Simulation summary

TM gives CuPt in P4/nmm an average volume per atom of 13.2 A^3/atom.

rigid-ion Morse (force field) predicts that cubic SrTiO3 in Pm-3m has an average volume per atom of 12.1 A^3/atom. Experimentally, it has a volume of 11.91 Å³/atom (diffraction).

DFT-r2SCAN gives Ca2Si3 in Immm a ΔHf of -0.36 eV atom⁻¹.

PET-MAD-S 1.6 (machine-learned potential) gives Hf4AlPC2 in P-6m2 (in the unit cell of Hf4InPC2) (remark: without LO-TO splitting) a highest Γ-point phonon frequency of 543 cm-1.

DFT-r2SCAN gives NaMgCuF6 in P312 a magnetic moment per atom of 0.22 μB/atom.

DFT-r2SCAN gives zinc-blende BP (strained +3% in shear between [001] and [110]) (remark: without LO-TO splitting) a highest Γ-point phonon frequency of 838 cm-1. When unstrained BP (zinc blende, F-43m) is measured, the highest zone-centre phonon is 794 cm⁻¹ (300 K, Raman scattering).

PET-MAD-S 1.6 (machine-learned potential) predicts that HgGa4As4Se in R3m has an average volume per atom of 24.0 A^3/atom.

vdW-DF2 predicts that Ni2AgZn in P4/mmm (pressurized to 6 GPa) has a wavenumber of the lowest-lying optical phonon at the Brillouin zone centre (negative if imaginary) of 133.3 cm-1.

DFT-HSE06 gives MgCd3HgO5 in P1 an average volume per atom of 15.5 A^3/atom.

DFT-PBEsol predicts that Ba2AgO3 in Immm has a wavenumber of the lowest-lying optical phonon at the Brillouin zone centre (negative if imaginary) of 84.21 cm-1.

RS-DDH predicts that SiCl3 in R-3 (pressurized to 4 GPa) has a calculated min. direct gap of 7.697 eV.

DFT (LDA) gives Cu2Sc2STe3 in C2 ((100) in-plane biaxial strain of +1%) an E(ε) − E(0) of 1.362 meV per atom and a mean in-plane stress σ∥ (positive = tensile) of 0.990 GPa.

PET-MAD-S 1.6 (machine-learned potential) predicts that V2In in I4/mmm ((001) in-plane biaxial strain of -2%) has a wavenumber of the lowest-lying optical phonon at the Brillouin zone centre (negative if imaginary) of 173.2 cm-1.

DFT-PBEsol predicts that ScRhCu2 in P4/mmm has a ΔHf of -0.46 eV atom⁻¹.

PET-OMAD-S+D3(BJ) (machine-learned potential) predicts that Sb4Te4SeS3 in P1 has a VRH shear modulus G of 17.84 GPa, a Hill-averaged Young's modulus of 46.94 GPa, a maximum zone-centre phonon frequency ω_max of the modelled cell of 304.0 cm-1, a Poisson's ratio from the Hill-averaged bulk and shear moduli of 0.315, a vL (polycrystal) of 3.228 km s⁻¹ and a transverse elastic wave velocity in the polycrystal of 1.677 km s⁻¹.

HISS predicts that Sr2MgCdAl8 in Immm has a calculated E_gap of 0.00 eV.

AM05 predicts that LiAs3O8 in C2/m has a calculated min. direct gap of 1.057 eV.

HSEsol gives Au3PS4 in Pmn21 a calculated min. direct gap of 2.279 eV.

DFT-PBEsol predicts that MgAgZn2 in I4/mmm has an average volume per atom of 15.7 A^3/atom.

DFT-PBEsol gives AgGeSb in F-43m a calculated E_gap of 0.00 eV.

DFT-PBEsol gives ordered Si0.5Ge0.125Sn0.375 in P2 (uniaxial [001] strain of +2.4%, laterally clamped) a wavenumber of the lowest-lying optical phonon at the Brillouin zone centre (negative if imaginary) of 51.95 cm-1.

mBEEF gives RuNi3Si2 in P4mm a D(E) averaged from about 0.2 eV below to about 0.2 eV above EF of 0.524 states/eV per atom.

HSE06+D3(BJ) gives NbTeS in P2/m a calculated E_gap of 0.00 eV.

r2SCAN+D4 predicts that Ba2CN2Br2 in C2/m ((001) in-plane biaxial strain of -0.5%) has a static relative permittivity of 7.6.